DFT results

[PET-OMAD-S (machine-learned potential)] rock-salt NaCl, +0.75% biaxial strain in the (110) plane: V/N = 22.3 Å3/atom; vs experiment: unstrained NaCl (Fm-3m): volume = 21.99 Å³/atom (293 K, diffraction)
[SevenNet-l3i5 (machine-learned potential)] rhombohedral Pb5Sn2Se2Te5 [R3m, rhombohedral], at 2 GPa: V/N = 31.6 Å3/atom
[rSCAN] orthorhombic Na2CdBr4 [Cmmm, orthorhombic], -1.5% uniaxial strain along [001]: V/N = 28.9 Å3/atom
[HSE06+D3] CuGaP2Se6 [P-31c]: V/N = 22.8 Å3/atom